- Bi1 Cu1 Mn2 Se4 (Cm, no. 8): PBEsol magnetic moment per atom 0.00 μB per atom
- ordered ZrS0.5SeTe0.5 (Cm, no. 8): PBE+D3(BJ) average distance from the Zr site to its 6 nearest neighbors 2.701 Å
- ordered Cd0.5Zn0.5O (R3m, no. 160), shear strain of +3.38% between the [11-20] and [0001] directions: PET-OMat-S (machine-learned potential) energy relative to the unstrained structure 1.216 meV/atom, shear stress 0.775 GPa
- double perovskite Ba2CaOsO6, biaxial ε∥ = -1%, (111) plane: PBEsol (remark: not the ground state) cell length a 8.295 Å, mass density 6.996 g/cm3, mean nearest-neighbor separation 2.150 Å, shortest Ba nearest-neighbour distance 2.916 Å, first-shell Ba bond distance (max.) 2.987 Å, strain along the (111) plane normal 1.007 %; vs observed: unstrained Ba2CaOsO6 (Fm-3m): a = 8.359 Å (diffraction)
- Li1 Mg2 (P-62m, no. 189): WC density of states within about 0.2 eV of the Fermi energy 0.418 states/eV per atom
- ordered CdS0.5Se0.5 (P-4m2, no. 115), shear strain of +3.6% between the [100] and [001] directions: PBEsol energy relative to the unstrained structure 2.550 meV/atom, shear stress 0.871 GPa
- Al2AsP (P3m1), +3% biaxial strain in the (10-10) plane: PBEsol calculated Eg^dir 1.650 eV
- Co3 Fe1 Ni3 Pt1 (P4mm, no. 99): MACE-MPA-0 (machine-learned potential) V/N 11.8 A^3/atom
- MgCu2-type LuAl2, lattice fixed to that of ScAl2: PBE (remark: without LO-TO splitting) top zone-centre optical mode 458 1/cm
- Ag2 As2 Ba1 (I4/mmm, no. 139), at 20 GPa: r2SCAN calculated band-gap energy 0.00 eV
- Ca1 O2 Pb1 (Pmma, no. 51): PBE mass density 6.908 g/cm3, mean nearest-neighbor separation 2.318 Å, cell length a 4.918 Å, unit-cell parameter b 4.991 Å, average distance from the Ca site to its 6 nearest neighbors 2.567 Å
- ZrWO5 (Pm), -4.5% biaxial strain in the (100) plane, other dimensions held: PBEsol (remark: doubtful) energy relative to the unstrained structure 51.97 meV/atom